Simulation summary

Within an optimally tuned hybrid with spin-orbit coupling, TlGaTe2 in I4/mcm is found to have a calculated VBM–CBM gap of 0.88 eV. In experiments on it, the band gap is 0.84 eV (thermal gap from electrical transport).